EAM (force field) run on Ti5Cu2Ni in I4/mmm finished: θD from the mean sound velocity = 311.3 K
SevenNet-l3i5 (machine-learned potential) run on SrLa₄Pt₄ in I4/m, (100) surface, 9.5 Å film finished: E_surf = 0.43 J/m²
PET-OMat-S (machine-learned potential) run on Pb5SSe3Te in I4mm, (100) surface, 8.7 Å film finished: E_surf = 0.19 J/m²
TPSS run on InGaAl₂B₂As₆ in Pm (remark: doubtful: it includes the strain energy of another functional's geometry) finished: alloy formation enthalpy from the Pm parent compounds InAlBAs₃ and GaAlBAs₃ = 2.574 meV atom⁻¹
DFT (PBEsol) run on ScHfIrCo in F4̄3m finished: compression modulus = 173 GPa
DFT (r2SCAN) run on MnGaGe in P4/nmm, substitutional Cr on the Mn site, 1 in 8 (remark: doubtful: it includes the strain energy of another functional's geometry) finished: substitutional energy = -0.10 eV
HISS run on In₂SeS, neutral Se vacancy defect in a sheet, 32-atom cell (remark: doubtful) finished: E_vac − E_VBM = 6.25 eV
DFT (PBEsol) run on AgF₂ in I4/mcm, (101) surface, 3.7 Å film finished: calculated VBM–CBM gap = 0.00 eV [lab value: bulk AgF2 (alpha-AgF2, Pbca): band gap 2.2 eV (ceramic, spectroscopic ellipsometry)]